Hf2Ni2Au (P4/mbm), -3% biaxial strain in the (100) plane; DFT-HSE06; calculated band gap 0.00 eV
C$_{16}$H$_{11}$IO (P1), at p = 2 GPa; HSE06+D3(BJ); calculated band gap 2.62 eV
mercury gallium chloride HgGaCl$_4$ (P-1), at p = 4 GPa; evGW@r2SCAN; calculated band gap 5.27 eV
CuP$_2$MoSe$_6$ (C2/c); rev-vdW-DF2; calculated band gap 0.00 eV
Ga$_3$NAs$_2$ (I-4m2), +1.6% biaxial (001) strain at constant perpendicular cell length; DFT-HSE06; calculated band gap 0.26 eV
Sn$_2$Si$_4$C$_5$Ge (Pmm2); r2SCAN+SOC; calculated band gap 0.00 eV
indium telluride In$_7$Te$_{10}$ (R32); DFT-HSE06; calculated band gap 1.76 eV
strontium scandium oxide Sr$_2$Sc$_2$O$_5$ (P4/mmm); DFT-PBEsol; calculated band gap 2.01 eV
lead cadmium sulfide Pb$_4$CdS$_5$ (I4/mmm); DFT-HSE06; calculated band gap 1.20 eV
calcium ruthenium oxide Ca$_4$RuO$_6$ (R-3c), under uniaxial strain of -2.4% in the [0001] direction; DFT-r2SCAN; calculated band gap 0.19 eV
copper scandium indium sulfide Cu$_2$ScInS$_4$ (P222$_1$); sX-LDA; calculated band gap 2.19 eV
CaHfSiGeO7 (P1); DFT (LDA); calculated band gap 4.46 eV
barium strontium mercury antimonide BaSrHg$_2$Sb$_2$ (P-3m1); HSEsol; calculated band gap 0.00 eV
Ga2Al4P3Sb3 (P-4m2), -3.6% biaxial strain in the (001) plane; DFT-HSE06; calculated band gap 0.86 eV
VNb (Pmm2); DFT-HSE06 (remark: doubtful: it relaxed to a cell whose proportions differ from the given one's by over 8%); calculated band gap 0.00 eV
Pb$_5$MgSe$_3$S$_3$ (P4/mmm); DFT-PBEsol; calculated band gap 0.21 eV
Ni$_2$SSe (P4$_2$/mcm); WC; calculated band gap 0.00 eV
lithium rhodium cobalt carbide LiRhCo$_2$C (P4/mmm); DFT (LDA); calculated band gap 0.00 eV
Sc-Nb-Al compound ScNb$_2$Al$_4$ (I4/mmm); DFT-PBEsol; calculated band gap 0.00 eV
bismuth oxide BiO$_2$ (C2/c), +3% biaxial (001) strain at constant perpendicular cell length; DFT-HSE06; calculated band gap 2.03 eV; vs expt.: unstrained BiO2 (C2/c): band gap = 2.0 eV (powder)
In$_3$AlAs$_2$Sb$_2$ (P-4m2), under uniaxial strain of +2.4% in the [100] direction; DFT-HSE06; calculated band gap 0.44 eV
silver thallium manganese telluride AgTlMnTe$_2$ (F222), at p = 2 GPa; GW (G₀W₀@r2SCAN); calculated band gap 1.32 eV
C6H8O4 (P1), at 4 GPa; rVV10; calculated band gap 2.90 eV
GaScB$_6$N$_8$ (Pmm2), at p = 1 GPa; DFT-HSE06; calculated band gap 0.95 eV